DFT results

r2SCAN predicts that CrS2 (Pa-3, no. 205) has a volume of 16.0 Å³ per atom.
PBEsol+SOC predicts that rock-salt TlI has a volume of 40.4 Å³ per atom. Measurements on TlI (Pm-3m) find a volume of 36.99 Å³/atom (diffraction).
HISS gives CsSeO4 (P-1, no. 2) a volume of 21.4 Å³ per atom.
r2SCAN+SOC gives PtCu2Zn3 (P4/mmm, no. 123) a volume of 13.0 Å³ per atom.
HSE06 predicts that Be3HgS2Se2 (Fmm2, no. 42) has a volume of 18.1 Å³ per atom.
r2SCAN gives Ti3WRu4 (P4/mmm, no. 123) a volume of 14.5 Å³ per atom.
HSE06 predicts that Y2VCu3 (R-3m, no. 166) has a volume of 18.7 Å³ per atom.
HSE06 predicts that CrB-type YGe (Cmcm, no. 63) (under biaxial strain of -0.8% in the (001) plane) has a volume of 22.4 Å³ per atom.
SevenNet-l3i5 (machine-learned potential) predicts that Zr3Sc3Ru2Pd4 (I4/mmm, no. 139) (under biaxial strain of -1.6% in the (110) plane) has a volume of 18.1 Å³ per atom.
PBEsol predicts that Nb2O5 (C2/m, no. 12) (+1% uniaxial strain parallel to [001]) has a volume of 17.8 Å³ per atom. Experimentally, unstrained Nb2O5 (C2/m) has a volume of 14.64 Å³/atom (diffraction).
rVV10 gives SeS (P1, no. 1) (remark: doubtful: it relaxed to a cell whose proportions differ from the given one's by over 8%) a volume of 25.3 Å³ per atom.
PBEsol gives Pb4Zn2S3Se3 (C2/m, no. 12) a volume of 25.3 Å³ per atom.
PBEsol predicts that ZrSiP2 (Pm) has a volume of 16.4 Å³ per atom.
PET-OMAD-S (machine-learned potential) gives wurtzite AlN (P6_3mc, no. 186) a volume of 10.5 Å³ per atom. As measured, it has a volume of 10.43 Å³/atom (diffraction).
HSE06 gives MgInGa4S8 (F-43m, no. 216) (-1% uniaxial strain parallel to [111]) a volume of 19.9 Å³ per atom.
PET-OMAD-S (machine-learned potential) gives TiV2WN4 (P3m1, no. 156) a volume of 9.1 Å³ per atom.
PBEsol gives Ba3HfZrTiO9 (P3m1, no. 156) (under biaxial strain of +1% in the (0001) plane) a volume of 14.0 Å³ per atom.
PET-OMat-S+D3(BJ) (machine-learned potential) gives CoGa2Se4 (I-42m, no. 121) (under biaxial strain of +0.75% in the (001) plane) a volume of 23.5 Å³ per atom.
HSE06+D3(BJ) predicts that TaMoSSe3 (P3m1) has a volume of 19.1 Å³ per atom.
r2SCAN gives Sc4In2O (I4/mmm, no. 139) a volume of 20.5 Å³ per atom.
revTPSS gives VMo (Pm-3m, no. 221) ((1,1) superlattice) a volume of 14.2 Å³ per atom.
HSE06 gives Y6CoO12 (R-3, no. 148) a volume of 13.0 Å³ per atom.
SevenNet-0 (machine-learned potential) predicts that CsAgI2 (P4/nmm) has a volume of 44.7 Å³ per atom.
r2SCAN predicts that SrSn3O4 (P-62c, no. 190) has a volume of 18.2 Å³ per atom.
PET-MAD-S 1.6 (machine-learned potential) predicts that TlInSe2 (R3m, no. 160) has a volume of 27.2 Å³ per atom. In the lab, TlInSe2 (I4/mcm) shows a volume of 27.77 Å³/atom (diffraction).
PBEsol gives As5AlN3P3 (P3m1, no. 156) a volume of 19.1 Å³ per atom.
TM gives wurtzite MgO a volume of 11.8 Å³ per atom. Experimentally, MgO (Fm-3m) has a volume of 9.28 Å³/atom (77 K, diffraction).
HISS predicts that Ba2Ca2Au4As3P (Cm, no. 8) (at p = 1 GPa) has a volume of 23.8 Å³ per atom.
PBEsol gives pyrite-type PtP2 (Pa-3) a volume of 15.4 Å³ per atom. Experiment gives PtP2 (Pa-3) a volume of 15.40 Å³/atom (diffraction).
PBEsol predicts that HfZrRu2As2 (P-4m2, no. 115) has a volume of 18.3 Å³ per atom.
HSE06 predicts that TiMnRhSi (F-43m) has a volume of 12.5 Å³ per atom.
PET-MAD-S 1.6+D3(BJ) (machine-learned potential) predicts that KAgCdS2 (P2/c, no. 13) has a volume of 25.5 Å³ per atom.